DFT results

Sr2RuHgO6 (C2/m) | HSE06 | magnetic moment: 0.20 μB per atom
PdNi2Al (P4/mmm), -1.5% uniaxial strain along [001] | r2SCAN+SOC | magnetic moment: 0.20 μB per atom
cubic MnCo2Ge (#225), pressurized to 2.5 GPa | MS2 | magnetic moment: 1.25 μB per atom [measured: MnCo2Ge (Fm-3m) at ambient pressure: saturation moment per atom = 1.278 μB (saturation magnetisation)]
Rb2FeRuO6 (R3m) | rMS-RPBEl | magnetic moment: 0.17 μB per atom